| Formula | Symmetry | Case | measured | Method | Remark | Result |
|---|---|---|---|---|---|---|
| Cd3Zn3S2Se4 | P3m1 | -0.8% uniaxial strain along [1-100] | - | M06-SX | - | calculated Eg^dir 1.854 eV |
| Sc2InGaN4 | Amm2 | -1.2% uniaxial strain along [100] | - | PBE0 | - | calculated Eg^dir 3.820 eV |
| In₂S₂Se | Immm, No. 71 | on the lattice of Sc2S2Se | - | revM06 | - | calculated Eg^dir 3.292 eV |
| PtS | P42/m | +1.5% biaxial strain in the (001) plane | PtS (tetragonal, B17, P42/mmc): band gap = 0.64 eV (polycrystal, thermal gap, p-type) | HSE06 | - | calculated Eg^dir 1.196 eV; energy difference ΔE with respect to the unstrained lattice 6.169 meV per atom; direction-averaged in-plane stress σip (positive for tension) 3.806 GPa |
| Pb₄Se₂STe | Cm, No. 8 | +2% uniaxial strain along [001], other dimensions held | - | HISS+SOC | doubtful: the k-points may have missed a band edge, or a crossing of bands | calculated Eg^dir 0.866 eV |
| SeO2 | Ama2 | - | - | HSE06 | - | calculated Eg^dir 5.480 eV |
| Ga₂AlSb₃ | Pmm2, No. 25 | - | - | PBE0 | - | calculated Eg^dir 1.623 eV |
| In₄Se₃S | R3m, No. 160 | at 1.5 GPa | - | HSE06+D3(BJ) | - | calculated Eg^dir 1.301 eV |
| Sn₂Cd₂SSe₃ | R3m, No. 160 | - | - | LAK | - | calculated Eg^dir 0.717 eV |
| zinc-blende SiGe | F-43m | +2.4% biaxial strain in the (111) plane | - | HLE17 | - | calculated Eg^dir 1.005 eV |
| SrMg2Bi2 | I4/mmm | +2% biaxial strain in the (001) plane, other dimensions held | - | HSE06 | - | calculated Eg^dir 0.323 eV; energy difference ΔE with respect to the unstrained lattice 6.401 meV per atom; direction-averaged in-plane stress σip (positive for tension) 1.580 GPa |
| AgZn₂InS₄ | I-42m, No. 121 | - | - | WC | - | calculated Eg^dir 1.072 eV |
| CdZnSi2SbP3 | P1 | at 8 GPa | - | r²SCAN | - | calculated Eg^dir 1.094 eV |
| SBr | Aea2, No. 41 | at 2 GPa | - | rVV10 | doubtful: it relaxed to a cell whose proportions differ from the given one's by over 8% | calculated Eg^dir 1.588 eV |
| 3R-zinc thioindate | - | +0.5% biaxial strain in the (0001) plane | unstrained ZnIn2S4 (R3m): band gap = 2.99 eV (single crystal, 91 K, optical absorption) | rVV10 | doubtful: the gap is so narrow that the bands may be crossed or inverted | calculated Eg^dir 0.080 eV |
| Ga₂AsSb | P-4m2, No. 115 | +2.25% biaxial strain in the (001) plane, other dimensions held | unstrained GaAs0.5Sb0.5 (alloy, F-43m): band gap = 0.81 eV | B1WC | - | calculated Eg^dir 0.409 eV |
| gahnite (zinc aluminate) | - | -2% biaxial strain in the (110) plane | - | SCAN0 | - | calculated Eg^dir 7.201 eV |
| InGa₂AlSb₄ | P-42m, No. 111 | - | - | evGW@r²SCAN | - | calculated Eg^dir 0.922 eV |
| TlZnInCl6 | P312 | - | - | PBEsol | - | calculated Eg^dir 3.157 eV |
| La3CuSnSe7 | P63 | - | - | RS-DDH | - | calculated Eg^dir 2.226 eV |
| Na₃VS₂Se₂ | Cmm2, No. 35 | - | - | HSE06 | - | calculated Eg^dir 2.878 eV |
| ZnCN2 | I-42d | -0.5% uniaxial strain along [110] | - | HSE06 | - | calculated Eg^dir 5.278 eV; energy difference ΔE with respect to the unstrained lattice 0.061 meV per atom; σ (uniaxial, tension positive) -0.318 GPa |
| yttrium orthoborate | P2₁/m, No. 11 | - | - | HSE06 | - | calculated Eg^dir 6.537 eV |
| Ga₃NP₂ | I-4m2, No. 119 | -3% uniaxial strain along [001], other dimensions held | - | GLLB-SC | - | calculated Eg^dir 1.161 eV |